DFT results

compound  symmetry  case  theory  remark  result  experiment
Na6AsPO8  P23  -  mBJ  -  computed direct band gap 7.120 eV  -
ScSi<sub>2</sub>TaO<sub>8</sub>  I-4m2  under uniaxial strain of -2% in the [001] direction  PBE  -  length of lattice vector a 6.597 angstrom; lattice constant c 5.852 angstrom; ρ 5.347 g/cm3; mean nearest-neighbour distance 1.716 angstrom; smallest first-neighbour distance of silicon 1.638 angstrom; first-shell Si bond distance (max.) 1.640 angstrom  -
C  R-3m  (0001)-plane biaxial strain: -0.8%  GFN1-xTB (tight binding)  -  ΔE vs. the undeformed cell 5.270 meV per atom; mean in-plane stress (negative in compression) -12.35 GPa  -
SnGe<sub>3</sub>  P-4m2  -  PET-OMAD-S (machine-learned potential)  -  ΔH<sub>f</sub> 0.0 eV atom⁻¹  -
ZrO<sub>2</sub>  Pca2<sub>1</sub>  under uniaxial strain of +3% in the [010] direction  PBE  -  ΔE vs. the undeformed cell 9.566 meV per atom; σ<sub>uniaxial</sub> (tensile > 0) 9.102 GPa  -
ottemannite Sn<sub>2</sub>S<sub>3</sub>  -  sheared by +1.5% between the [010] and [001] axes  HSE06  -  computed band gap 1.1 eV  unstrained Sn2S3 (Pnma): band gap = 1.09 eV
BiSbSe<sub>2</sub>  P3m1  -  PBE+D3  doubtful: it includes the strain energy of another functional's geometry  ΔH<sub>f</sub> -0.3 eV atom⁻¹  -
Ru2CoPdSi8  R3m  at 6 GPa  PBEsol  -  density of states within about 0.4 eV of the Fermi energy 0.344 states/eV per atom  -
RuNiCuAl  P4mm  under uniaxial strain of -1% in the [001] direction  PBEsol  doubtful  σ<sub>uniaxial</sub> (tensile > 0) -1.040 GPa  -
HgZnTe<sub>2</sub>  P-4m2  -  PBE  -  Voigt–Reuss–Hill shear modulus 16.51 GPa; Young's modulus (Voigt–Reuss–Hill average) 43.29 GPa; elastic stiffness constant C<sub>11</sub> 63.46 GPa; elastic stiffness constant C<sub>12</sub> 19.42 GPa; elastic stiffness constant C<sub>13</sub> 31.28 GPa; elastic stiffness constant C<sub>33</sub> 52.40 GPa  -
Rb4SnO4  P-1  -  MACE-MPA-0 (machine-learned potential)  -  volume per atom 24 Å3/atom  volume = 22.45 Å³/atom (293 K, diffraction)
Nb<sub>2</sub>AsP  Cm  -  PET-OMat-S (machine-learned potential)  -  bulk modulus B 173 GPa  -
ScCu<sub>2</sub>InO<sub>4</sub>  C2/m  -  PBEsol  -  CBM effective mass 0.51 m_0  -
Zr2Sn2SSe7  -  sheet, -1.2% uniaxial strain in its plane, at right angles to a shortest lattice vector  WC  -  E<sub>vac</sub> − E<sub>F</sub> 5.8 eV  -
CoPt<sub>3</sub>Ge<sub>4</sub>  Pm  +2.25% (001) biaxial strain, out-of-plane dimension fixed  PBE  -  density of states within about 0.2 eV of the Fermi energy 0.393 states/eV per atom; ΔE vs. the undeformed cell 15.84 meV per atom; mean in-plane stress (negative in compression) 6.857 GPa  -
Ba2SnPbO6  P4/mmm  -  WC  -  volume per atom 15 Å3/atom  -